First-principles data

crystal	symmetry	case	observed	method	remark	result
ScInAlN3	P3m1	+0.5% biaxial strain in the (0001) plane	-	r2SCANh	-	calculated smallest direct gap 3.508 eV
ScRe$_5$Sn$_2$C$_2$	No. 139	-	-	DFT-LDA	-	density of states within about 0.2 eV of the Fermi level 0.879 states/eV per atom
EuSnN$_2$	No. 156	ε$_{biax}$ = -0.8% in the (0001) plane	-	r2SCAN meta-GGA	-	calculated band gap 0.00 eV
CdZnO$_2$	No. 156	ε$_{biax}$ = -0.75% in the (10-10) plane	-	revPBE+D3	-	energy relative to the unstrained cell 0.727 meV/atom; mean in-plane stress, positive in tension -0.968 GPa
Ge3Si3N8	P-6	+1% biaxial strain in the (0001) plane	-	HSE06@PBE	-	calculated band gap 4.53 eV
TiCo$_2$Al	No. 123	-	TiCo2Al (L2_1, Fm-3m): saturation moment per atom 0.175 μB	GGA-PBEsol	-	net magnetic moment 0.23 μB/atom
TiNbN$_2$	No. 123	uniaxial [001] strain of +1.6%	-	MACE-MPA-0 (machine-learned potential)	-	energy relative to the unstrained cell 4.015 meV/atom; uniaxial stress, positive in tension 7.546 GPa
LaCuHf$_2$O$_6$	No. 123	-	-	HSEsol	-	calculated smallest direct gap 2.749 eV
InGaPSb	Pmm2	-	-	GGA-PBEsol	-	formation energy -0.12 eV/atom
γ-trigermanium tetranitride	No. 227	-	-	DFT-LDA	doubtful	hole mass (harmonic mean over directions) 0.737 m_e
rhombohedral tetraaluminium tricarbide	-	ε$_{biax}$ = -1.5% in the (0001) plane	-	GGA-PBEsol	-	static dielectric constant 16.4
Pb$_2$FeNbO$_6$	No. 123	uniaxial [001] strain of -2%	unstrained PbFe0.5Nb0.5O3 (alloy, rhombohedral perovskite, R3): ordered moment 0.8 μB (polycrystal, for Fe, 77 K, neutron diffraction)	GGA-PBE	not the ground state	density of states within about 0.2 eV of the Fermi level 0.300 states/eV per atom; spin polarisation near the Fermi level -41.71 %; largest spin moment on one atom 3.365 μB; energy relative to the unstrained cell 2.061 meV/atom; uniaxial stress, positive in tension -2.325 GPa
hafnium(IV) selenide (HfSe$_2$)	No. 194	-	-	DFT-LDA	doubtful	density of states within about 0.2 eV of the Fermi level 0.186 states/eV per atom
wurtzite AlSb	P63mc	-	-	r2SCAN meta-GGA	-	elastic constant C33 119.2 GPa; elastic constant C44 25.73 GPa
Al$_2$S$_2$Se	-	2D sheet	-	GGA-PBE	-	electron affinity 3.47 eV
Mn$_2$FePtZn$_4$	No. 47	uniaxial [100] strain of +2%	-	GGA-PBEsol	-	longest distance from Pt to its first shell of neighbours 2.758 Å; mean transverse strain -0.732 %
FeCoNi	No. 156	uniaxial [0001] strain of -1.5%	unstrained Fe0.3333Co0.3333Ni0.3333 (alloy, Fm-3m): saturation moment per atom 1.7 μB (5 K, SQUID magnetometry)	GGA-PBEsol	-	net magnetic moment 1.54 μB/atom
MgMnGe	P4/nmm	-1.5% uniaxial strain along [001]	unstrained MgMnGe (P4/nmm): ordered moment 2.9 μB (powder, for Mn, 2 K, neutron diffraction)	LAK	-	density of states within about 0.2 eV of the Fermi level 0.407 states/eV per atom; spin polarisation near the Fermi level 0.41 %; largest spin moment on one atom 3.405 μB
Sb$_8$Se$_3$Te	No. 156	ε$_{biax}$ = -2.4% in the (0001) plane	-	GGA-PBE	-	calculated band gap 0.00 eV
Sn$_3$Si$_5$	No. 15	uniaxial [100] strain of -2.4%	-	DFT-LDA	-	volume 23.7 Å³/atom
InAuAl$_2$P$_4$	No. 25	uniaxial [010] strain of -2.4%	-	r2SCAN meta-GGA	-	density of states within about 0.2 eV of the Fermi level 0.285 states/eV per atom
wurtzite gallium mononitride	-	-	C33 398 GPa (wurtzite, single crystal, bulk), C44 105 GPa (wurtzite, single crystal, bulk), Poisson's ratio 0.183 (298 K), Knoop hardness 10.8 GPa (wurtzite, 300 K), longitudinal speed of sound 7.8 km/s (from the single-crystal elastic constants), transverse speed of sound 4.444 km/s (single crystal, average of measured single-crystal elastic constants)	DFT-LDA	-	elastic constant C33 412.8 GPa; elastic constant C44 96.34 GPa; Poisson's ratio (Hill average) 0.265; Vickers hardness (empirical estimate) 17.11 GPa; longitudinal speed of sound in a polycrystal 7.521 km/s; transverse speed of sound in a polycrystal 4.252 km/s
magnesium diiodide (MgI$_2$)	-	2D sheet, uniaxial strain of +1.6% in the sheet plane, transverse to the shortest primitive vector	-	PBE+D3(BJ)	-	electron affinity 2.75 eV
Chevrel-phase NaMo$_6$Se$_8$	-	-	-	BLYP	-	density of states within about 0.4 eV of the Fermi level 0.551 states/eV per atom
In4AlSb5	Imm2	at 1.5 GPa	-	GGA-PBEsol	-	longest distance from In to its first shell of neighbours 2.799 Å; change in volume -3.157 %
V$_6$BiSb	No. 187	ε$_{biax}$ = +3% in the (11-20) plane	-	PET-MAD-S 1.6 (machine-learned potential)	-	volume 16.4 Å³/atom
MgZnO$_2$	No. 115	-	-	GGA-PBEsol	without LO-TO splitting	highest zone-center phonon frequency 537 cm-1
AuInClBr	No. 38	-	-	DFT-LDA	doubtful: it includes the strain energy of another functional's geometry	formation energy -0.52 eV/atom
Sr$_2$TiSnO$_6$	No. 123	lattice fixed to that of Ba$_2$TiSnO$_6$	-	GGA-PBE	-	mean distance to the nearest neighbour 2.183 Å; mean distance from the Sr site to its 12 nearest neighbours 2.901 Å
wurtzite aluminium nitride	-	-	Debye temperature 1150 K (298 K)	AM05	-	elastic Debye temperature 916.9 K
B2 AuZn	No. 221	-	formation enthalpy -46.1 kJ/mol, or -0.239 eV/atom (298 K)	PET-OMat-S (machine-learned potential)	-	formation energy -0.22 eV/atom
TaW	Cmmm	-	-	PET-MAD-S 1.6 (machine-learned potential)	-	volume 16.9 Å³/atom